Calculated properties

Q: What does r²SCAN give for Mg2RuY2 (No. 139)?
A: The a-axis plasma energy is 4.2 eV and the plasma energy along the c axis is 5.1 eV.

Task: estimate the r²SCAN result for Sc5Si3 (No. 193).
Answer: ωp 1.8 eV, rms electron speed at EF 0.20 ×10⁶ m/s, Allen–Dynes logarithmically averaged phonon energy 20 meV, root-mean-square phonon energy ħω_2 weighted by electron–phonon coupling 26 meV, EPC constant λ × second moment of the phonon energy ⟨ω²⟩ 190 meV² and λ-weighted median phonon energy 22 meV

Q: What does r²SCAN give for β-Ta (No. 113)?
A: The a-axis plasma energy is 1.8 eV and the plasma energy along the c axis is 2.0 eV.
Experimentally, Ta (Im-3m) has a plasma energy of 6.2 eV and a plasma energy of 7.2 eV (295 K, Drude fit).

Task: estimate the r²SCAN result for ullmannite-type PdSSb.
Answer: ωp 2.4 eV, rms electron speed at EF 0.37 ×10⁶ m/s, Allen–Dynes logarithmically averaged phonon energy 18 meV, root-mean-square phonon energy ħω_2 weighted by electron–phonon coupling 23 meV, EPC constant λ × second moment of the phonon energy ⟨ω²⟩ 140 meV² and λ-weighted median phonon energy 21 meV

Task: estimate the GGA-PBEsol result for Co2CuPt3 (No. 123).
Answer: ωp for majority-spin electrons 5.2 eV, majority-spin DOS at EF 0.21 per eV per atom, EPC constant λ (majority spin) 0.15, transport EPC parameter in the majority spin channel 0.14, plasma frequency of the minority-spin carriers 3.4 eV and minority-spin DOS at EF 0.61 per eV per atom

Task: estimate the r²SCAN result for Ag4AlMg (No. 38).
Answer: ωp 7.9 eV, rms electron speed at EF 1.21 ×10⁶ m/s, Allen–Dynes logarithmically averaged phonon energy 13 meV, root-mean-square phonon energy ħω_2 weighted by electron–phonon coupling 17 meV, EPC constant λ × second moment of the phonon energy ⟨ω²⟩ 98 meV² and λ-weighted median phonon energy 12 meV

Q: What does r²SCAN give for Heusler MgNi2Sb?
A: The ωp is 5.7 eV, the rms electron speed at EF is 0.67 ×10⁶ m/s, the N(EF) for both spins is 0.40 per eV per atom, the electron–phonon coupling constant λ is 0.57, the electron-phonon coupling parameter for transport is 0.65 and the λtr-weighted median phonon energy is 8.7 meV.

Q: What does r²SCAN give for SrPd2P2 (I4/mmm)?
A: The a-axis plasma energy is 4.4 eV and the plasma energy along the c axis is 5.9 eV.

Task: estimate the r²SCAN result for Hg7Rb2 (No. 164).
Answer: ωp 3.5 eV, rms electron speed at EF 0.70 ×10⁶ m/s, Allen–Dynes logarithmically averaged phonon energy 2.9 meV, root-mean-square phonon energy ħω_2 weighted by electron–phonon coupling 3.9 meV, EPC constant λ × second moment of the phonon energy ⟨ω²⟩ 14 meV² and λ-weighted median phonon energy 2.8 meV

Task: estimate the r²SCAN result for NdPPd (No. 194).
Answer: ωp 2.8 eV, rms electron speed at EF 0.46 ×10⁶ m/s, Allen–Dynes logarithmically averaged phonon energy 15 meV, root-mean-square phonon energy ħω_2 weighted by electron–phonon coupling 19 meV, EPC constant λ × second moment of the phonon energy ⟨ω²⟩ 96 meV² and λ-weighted median phonon energy 16 meV

Q: What does r²SCAN give for Heusler HfInPd2?
A: The ωp is 4.6 eV, the rms electron speed at EF is 0.51 ×10⁶ m/s, the N(EF) for both spins is 0.55 per eV per atom, the electron–phonon coupling constant λ is 0.85, the electron-phonon coupling parameter for transport is 1.04 and the λtr-weighted median phonon energy is 6.5 meV.
As measured, it has an electron–phonon coupling constant of 0.58 (polycrystal, by McMillan's formula, inverted McMillan formula from Tc and the Debye temperature).

Q: What does r²SCAN give for In3Ir2Y3 (No. 189)?
A: The ωp is 3.9 eV, the rms electron speed at EF is 0.48 ×10⁶ m/s, the N(EF) for both spins is 0.58 per eV per atom, the electron–phonon coupling constant λ is 0.65, the electron-phonon coupling parameter for transport is 0.76 and the λtr-weighted median phonon energy is 8.5 meV.